According to DFT (PBEsol), ordered Ga0.875Al0.125P0.25As0.75 (space group R3, rhombohedral) has a formation energy of -0.22 eV per atom. At the DFT (PBE) level, WCrO6 (space group P4/mmm, tetragonal) shows a formation energy of -1.64 eV per atom. According to PBE0@PBE, cubic strontium chloride has a computed min. direct gap of 7.625 eV. Experimentally, SrCl2 (Fm-3m) has a band gap of 7.5 eV. At the MS2 level, TiSiO4 (space group Cmmm) shows a hole effective mass m_h* harmonically averaged over directions of 1.752 mₑ. At the HSE06@PBE level, ordered Mg0.5Zn0.5O (space group P4/mmm, tetragonal) (-2.4% strain applied along the [110] axis) shows a computed min. direct gap of 4.247 eV. Experiment gives Mg0.5Zn0.5O (alloy, P63mc) a band gap of 4.5 eV (film). At the SevenNet-0 (machine-learned potential) level, CoFe (space group C2/m, monoclinic) (+1.5% strain applied along the [010] axis) shows an E(ε) − E(0) of 0.849 meV/atom and a uniaxial stress σ (positive in tension) of 1.749 GPa. According to DFT (PBEsol), Ta5NbC3 (space group Cm) (-1% biaxial strain in the (100) plane) has an average DOS within approximately ±0.2 eV of the Fermi level of 0.250 states/eV per atom, an E(ε) − E(0) of 4.435 meV/atom and an average of the two in-plane principal stresses (tension taken as positive) of -5.316 GPa. At the DFT (PBE) level, Sc2Ru3Fe3C2 (space group P-4m2, tetragonal) shows a crystal density of 7.763 g/cm3, an average nearest-neighbor distance ⟨d_NN⟩ of 2.128 Å, a unit-cell edge length a of 3.977 Å, a c of 7.908 Å and an average of the 2 shortest interatomic distances from the Fe site of 1.960 Å. At the PBE+D3(BJ) level, bismoclite (bismuthyl chloride) (+1.5% strain applied along the [110] axis) shows an average transverse strain of -0.526 %. According to MACE-MPA-0 (machine-learned potential), ordered SrHf0.5Ti0.5O3 (space group P4/mcc, tetragonal) has an average volume per atom of 13.1 Å^3/atom. At the PET-OMAD-S (machine-learned potential) level, InLiO (space group P4/mmm, tetragonal) (+4.5% isotropic strain within the (110) plane) shows an E(ε) − E(0) of 20.96 meV/atom and an average of the two in-plane principal stresses (tension taken as positive) of 5.155 GPa. At the r2SCAN meta-GGA level, AgBiO3 (space group R-3) (+1.2% uniaxial strain along [0001]) shows a unit-cell edge length a of 5.667 Å, a c of 15.98 Å, a crystal density of 8.179 g/cm3, an average nearest-neighbor distance ⟨d_NN⟩ of 2.164 Å, a shortest bond length from O to its first coordination sphere of 2.119 Å and a maximum distance from O to its first-shell neighbors of 2.343 Å. Experimentally, unstrained AgBiO3 (ilmenite-type, R-3) has a = 5.641, c = 16.118 Å (296 K, neutron powder diffraction) and a density of 8.18 g/cm³ (296 K, from unit cell, neutron powder diffraction). At the PET-MAD-S 1.6 (machine-learned potential) level, PbSiGe2 (space group R3m, rhombohedral) shows an average volume per atom of 26.4 Å^3/atom. At the revPBE level, HgY (space group Pm-3m, cubic) shows an average DOS within approximately ±0.2 eV of the Fermi level of 1.045 states/eV per atom and an average v_F of 3.608 10⁵ m/s. According to DFT (PBEsol), a freestanding sheet of In5GaSe6 has a unit-cell edge length a of 3.943 Å, a length of lattice vector b of 20.50 Å, an average nearest-neighbor distance ⟨d_NN⟩ of 2.590 Å, a vertical height h between the lowest and highest atoms of 5.420 Å, a shortest bond length from Ga to its first coordination sphere of 2.470 Å and a maximum distance from Ga to its first-shell neighbors of 2.614 Å. At the GW (G₀W₀@PBE) level, α-LiGaO2 (space group R-3m) (-1.5% uniaxial strain along [0001]) shows a computed energy band gap of 6.14 eV. In the lab, unstrained LiGaO2 (Pna21) shows a band gap of 5.2 eV.